DFT results

DFT-PBEsol gives Ge2SiC in P-4m2, No. 115 (+1% isotropic strain within the (001) plane) a volume of 16.6 A^3/atom.
LDA (VWN) predicts that L10 MnPd in P4/mmm has a density of states within about 0.4 eV of the Fermi energy of 0.533 states/eV per atom and a maximum local spin moment of 3.718 μB. When MnPd (CuAuI type, P4/mmm) is measured, the ordered moment is 4.4 μB (for Mn, 298 K, neutron diffraction).
DFT-PBEsol gives BaZnCO3F2 in P63/m, No. 176 (+1.5% isotropic strain within the (10-10) plane) a volume of 12.6 A^3/atom. In experiments on unstrained BaZnCO3F2 (P63/m), the volume is 12.56 Å³/atom (diffraction).
DFT-PBEsol predicts that Pt3PdGeSi3 in Pm, No. 6 (-1.2% strain applied along the [010] axis) has a volume of 15.1 A^3/atom.
GW (G0W0@PBE) predicts that rhombohedral GeSe in R3m (-1% biaxial strain in the (0001) plane) (remark: doubtful: the step to a band edge, which was taken from another method's bands, may not hold here) has a calculated smallest direct gap of 0.193 eV. In the lab, unstrained GeSe (Pnma) shows a smallest direct gap of 1.15 eV (single crystal, room-temperature absorption).
DFT-PBEsol predicts that SrAl2PbO6 in P4/mmm, No. 123 (external pressure of 12 GPa) has an a-axis length of 3.703 Å, a lattice parameter c of 7.335 Å, a ρ_calc of 7.345 g/cc, an average nearest-neighbour interatomic distance of 1.991 Å, a minimum first-shell distance around Pb of 2.554 Å and a d_max from Pb to its first coordination shell of 2.618 Å.
optB88-vdW predicts that Nb5P6 in P63/mcm, No. 193 has a density of states within about 0.4 eV of the Fermi energy of 0.511 states/eV per atom.
DFT (r2SCAN) gives HfTiO4 in P21 (+2% uniaxial strain along [001]) a d_max from O to its first coordination shell of 2.248 Å and a mean ε_trans of -0.398 %.
hybrid DFT (HSE06) gives ScAlP2 in P3m1, No. 156 a calculated bandgap energy of 2.53 eV.
DFT (r2SCAN) predicts that GaScN2 in P3m1, No. 156 (in the GaAlN2 lattice) has a calculated bandgap energy of 3.52 eV.
MACE-MPA-0 (machine-learned potential) predicts that ScSn2TaO6 in Amm2, No. 38 has a volume of 14.5 A^3/atom.
DFT (r2SCAN) gives Lu4Ti3O12 in R-3 (-1% biaxial strain in the (0001) plane) a relative change in the (0001) interplanar spacing of 1.286 %.
DFT-PBEsol predicts that α-germanium nitride has an a-axis length of 8.230 Å, a lattice parameter c of 5.952 Å, a ρ_calc of 5.212 g/cc and an average nearest-neighbour interatomic distance of 1.836 Å. When Ge3N4 (P31c) is measured, a = 8.202, c = 5.941 Å (powder) and the density is 5.25 g/cm³ (α).
WC gives Co10NiCu in P3m1 a magnetization M of 1.41 Bohr magnetons per atom.
DFT (LDA) predicts that Ti2Nb2Co5Ni in P4/mmm, No. 123 has a calculated bandgap energy of 0.00 eV.
WC gives GaAl3O6 in R3 (remark: doubtful: it includes the strain energy of another functional's geometry) a heat of formation of -2.84 eV per atom.
DFT (r2SCAN) gives a 2D sheet of WMoO6 (remark: doubtful) an electron affinity χ of 7.29 eV.
DFT (LDA) predicts that WMoCSi in Pmm2 (+1% biaxial strain in the (100) plane, other dimensions held) has a density of states within about 0.2 eV of the Fermi energy of 0.483 states/eV per atom, a mean Fermi speed of 3.885 10⁵ m/s, a strain energy per atom of 3.522 meV per atom and a mean in-plane stress σ_∥ (positive = tensile) of 5.074 GPa.
MACE-MPA-0 (machine-learned potential) gives TaNbCo4 in P-3m1, No. 164 (biaxially strained by +2% in the (0001) plane, cell otherwise fixed) a strain energy per atom of 14.95 meV per atom and a mean in-plane stress σ_∥ (positive = tensile) of 8.921 GPa.
DFT-PBEsol predicts that perovskite magnesium metagermanate (biaxially strained by +1% in the (001) plane, cell otherwise fixed) has a strain energy per atom of 2.490 meV per atom and a mean in-plane stress σ_∥ (positive = tensile) of 4.737 GPa.
DFT-PBE gives SnSiO4 in F-43m, No. 216 (remark: doubtful) a reciprocal of the direction-averaged inverse hole effective mass of 2.584 m_0.
SevenNet-l3i5 (machine-learned potential) predicts that monoclinic zirconia in P21/c, No. 14 (-1.2% strain applied along the [100] axis) has a volume of 12.2 A^3/atom. Measurements on unstrained ZrO2 (P21/c) find a volume of 11.88 Å³/atom (diffraction).
DFT-PBEsol gives TiSi3O8 in P-4m2, No. 115 (+1% strain applied along the [001] axis) a calculated smallest direct gap of 4.273 eV.
GLLB-SC gives MgCd2BeTe4 in Cm, No. 8 an electron band mass of 0.14 m_0.